DFT results

Q: What does LDA give for SnCs2Cl3Br (space group I4mm)?
A: The hole mass (harmonic mean over directions) is 0.147 m_e.

Task: estimate the r²SCAN result for LaFeO3 (lanthanum ferrite) (space group Imma) (remark: doubtful; without LO-TO splitting).
Answer: highest zone-center phonon frequency 677 cm-1
Experiment gives LaFeO3 (Pnma) a highest zone-centre phonon of 642 cm⁻¹ (at 80 K, by Raman scattering, on a powder).